Computed values

Task: estimate the r2SCAN meta-GGA result for Pt7AuBi2Sb2 [I4/mmm].
Answer: volume 21 Å³/atom

Q: What does r²SCAN+U give for LiLa2Fe2Po2O12 [P3]?
A: The volume is 14 Å³/atom.

Task: estimate the r²SCAN+rVV10 result for C17H19IrOS [P-1].
Answer: volume 9 Å³/atom

When C6H9NO5S (P21) is measured, the volume is 9.53 Å³/atom (293 K, diffraction).
Task: estimate the r²SCAN+rVV10 result for C6H9NO5S [P2_1].
Answer: volume 9 Å³/atom

Task: estimate the r²SCAN+rVV10 result for MnIn2SbSe6 [C2/c].
Answer: volume 27 Å³/atom

Q: What does r2SCAN meta-GGA give for Ti6FeNi5 [P2/m]?
A: The volume is 13 Å³/atom.

Task: estimate the r²SCAN+U result for Mn4(PO4)3 [P-1].
Answer: volume 13 Å³/atom

Task: estimate the r2SCAN meta-GGA result for Mg2AgAu4Sn [R-3m].
Answer: volume 18 Å³/atom

Task: estimate the r2SCAN meta-GGA result for Li4Y3PuSe8 [R-3m].
Answer: volume 24 Å³/atom

Q: What does r2SCAN meta-GGA give for In5Te [Cmmm]?
A: The volume is 28 Å³/atom.

Q: What does r2SCAN meta-GGA give for Nb8W2Mo [C2/m]?
A: The volume is 17 Å³/atom.

Q: What does r2SCAN meta-GGA give for Ba3In2PuO9 [P-3m1]?
A: The volume is 15 Å³/atom.

Task: estimate the r2SCAN meta-GGA result for Ca6PdPt5 [Cmmm].
Answer: volume 21 Å³/atom

Q: What does r2SCAN meta-GGA give for La4ScZn5 [P4/mmm]?
A: The volume is 25 Å³/atom.

Task: estimate the r2SCAN meta-GGA result for Ca2AuAl [Amm2].
Answer: volume 27 Å³/atom

Q: What does r2SCAN meta-GGA give for Sr2Au7Zn12 [P-6]?
A: The volume is 18 Å³/atom.